Calculated properties

## Ca2RhCu3 [R-3m]
r2SCAN meta-GGA results
ΔE_f: -0.3 eV/atom

## LiYbPb [P-6m2]
r2SCAN meta-GGA results
ΔE_f: -0.6 eV/atom

## Ce₃Sn₅ (001) [Cmcm]
r2SCAN meta-GGA results
surface energy: 0.7 J/m2

## lithiotantite (LiTa₃O₈)
r2SCAN meta-GGA results
net spin moment: 0.0 μB per atom

## BaFeO₄ [I4₁/a]
r2SCAN meta-GGA results
V/N: 15 Å^3/atom
experimental value: BaFeO4 (Pnma): volume 15.08 Å³/atom (diffraction)

## Y₂SnSe [I4₁/amd], temperature: 300, mass of: Se, mass: 32.0
Boltzmann equation in r²SCAN, with Se's mass set to 32 results
remark: without scattering by electrons; metallic, and in good metals electrons carry most of the heat; the lattice part leaves out scattering by electrons, so may be too high
average lattice thermal conductivity at 300 K (BTE, r2SCAN) with the atomic mass of one element changed: 11.08 W/(m·K)
lattice thermal conductivity along the most conductive direction at 300 K (BTE, r2SCAN, atomic mass of one element changed): 12.64 W/(m·K)
lattice thermal conductivity along the least conductive direction at 300 K (BTE, r2SCAN, one element's atomic mass modified): 7.96 W/(m·K)
κ_lat anisotropy ratio (max/min) at 300 K from the r2SCAN phonon BTE with mass substitution on a single element: 1.59
isotopically pure average lattice thermal conductivity at 300 K (r2SCAN, BTE, one element's mass changed): 11.34 W/(m·K)
r2SCAN phonon thermal conductivity in the a direction at 300 K from Boltzmann transport theory with one element's mass artificially altered: 12.64 W/(m·K)

## Sr₃Sb₂Te₂S₄ [R-3m]
r²SCAN+rVV10 results
B_0: 39 GPa

## ZrGeTe₃ [Pnma]
r²SCAN+rVV10 results
B_0: 22 GPa

## BaCdF₄ [Cmc2₁]
r²SCAN+rVV10, without spin-orbit coupling, over all directions results
conduction-band effective mass: 0.60 m_0

## Ca₂Ni₃Si₅ [Ibam]
r2SCAN meta-GGA results
ΔE_f: -0.6 eV/atom

## ilmenite NiTiO3 [R-3], (10-14) surface
r2SCAN meta-GGA results
surface energy: 1.1 J/m2

## ilmenite-type TlSbO₃
r²SCAN+rVV10 results
net spin moment: 0.0 μB per atom

## Tb3CuO6 [P-1], gap: HSE06, wavelength: 207, period: 100, width: 30, height: 150
r²SCAN+U with the gap of HSE06, with independent particles results
film refractive index at 207 nm: 1.86
extinction coefficient κ of the film at a wavelength of 207 nm: 0.61

## YIn₃S₆ (10-1) [P2₁/m]
r²SCAN+rVV10 results
surface energy: 0.4 J/m2

## U₃O₇F [Amm2]
r²SCAN+U results
MFP above which phonons contribute half of κ_L at 300 K from the Boltzmann transport equation with r²SCAN+U: 23.6 nm
four-phonon contribution to the total scattering rate of heat-carrying phonons at 300 K (BTE, r2SCAN+U): 7.1 %

## AuAlSiO₄ [R3c]
r2SCAN meta-GGA results
static k value: 5

## ZnS [R3m]
r2SCAN meta-GGA results
density ρ: 4.13 g cm⁻³
signed distance to the hull of all other phases (positive above): -599 meV/atom
cohesive energy E_c: 3.19 eV/atom
experimental value: ZnS (phase not stated): density 4.079 g/cm³ (300 K), cohesive energy 3.18 eV per atom (bulk 3D crystal)

## SrSiN2 [P21/c]
r2SCAN meta-GGA results
rigidity modulus: 39 GPa
modulus of elasticity: 104 GPa

## Cu2ZnGeTe2S2 [P21212]
r²SCAN+rVV10 results
rigidity modulus: 29 GPa
modulus of elasticity: 76 GPa

## Ag₂HgGeSeS₃ [Pmn2₁], start: r²SCAN, carriers: holes
G₀W₀@r²SCAN, with spin-orbit coupling where it matters, averaged at 300 K, over all directions results
avg. m_h* at the G0W0 level: 0.785 m_0

## FeCo₃B₄ [Pm]
r2SCAN meta-GGA results
V/N: 8 Å^3/atom

## YScSiO₅ [C2/c], temperature: 300
Boltzmann equation in r²SCAN results
r2SCAN direction-averaged lattice thermal conductivity κ_L at 300 K: 4.33 W/(m·K)
minimum over directions of the lattice thermal conductivity κ_l at 300 K from r2SCAN Boltzmann transport: 4.14 W/(m·K)
highest-to-lowest directional ratio of lattice thermal conductivity κ_l at 300 K obtained by solving the BTE with r2SCAN force constants: 1.08
mean fractional phonon linewidth ⟨Γ/ω⟩ at T = 300 K from r²SCAN: 1.9 %
coherence fraction κ_C/(κ_P + κ_C) at 300 K from r2SCAN BTE calculations: 12.77 %

## Ba₂DyReO₆ [Fm-3m]
r2SCAN meta-GGA results
remark: 4f moments left out
largest local moment: 0.86 Bohr magnetons
magnetization: 0.00 T
magnitude of the spin polarisation of the Fermi-level density of states: 0.00 %
E(lowest non-FM order) − E(FM): -10 meV per magnetic atom

## Sc₂Co₃Al [R-3m]
r2SCAN meta-GGA results
density ρ: 5.55 g cm⁻³
signed distance to the hull of all other phases (positive above): 13 meV/atom
cohesive energy E_c: 4.67 eV/atom
DOS(E_F): 0.59 per eV per atom

## ordered PbSe₀.₇₅S₀.₂₅ [P4/mmm]
r²SCAN+rVV10 results
V/N: 28 Å^3/atom

## Ti₃C₂N [P-3m1]
r2SCAN meta-GGA results
ΔE_f: -1.3 eV/atom

## LaCCl [C2/m]
HSE06 hybrid DFT results
calculated E_gap: 0.0 eV

## YScSe₃ (121) [Pnma]
r2SCAN meta-GGA results
VBM depth below vacuum: 5.9 eV

## hexagonal BiPO₄ [P3₁21]
BSE on r²SCAN results
oxygen K-edge XANES linear dichroic signal: 1.29 Mb
BSE core-exciton binding energy of the first O K-edge peak: 0.7 eV

## ordered LiIn₀.₅Al₀.₅Te₂ [I-4]
r2SCAN meta-GGA results
V/N: 32 Å^3/atom

## Mg₇Al₂₂O₄₀ (001) [Cm]
r2SCAN meta-GGA results
surface energy: 2.2 J/m2

## DyPt₈P₂ [C2/m]
r2SCAN meta-GGA results
B_0: 197 GPa